First-principles data

With r2SCAN+D3(BJ), we obtain for selenium (P3₁21, No. 152) ([11-20], [0001] shear strain component = +1.5%) a calculated minimum direct energy gap of 1.243 eV. Measurements on unstrained Se (P3221) find a smallest direct gap of 1.95 eV (at an unstated temperature).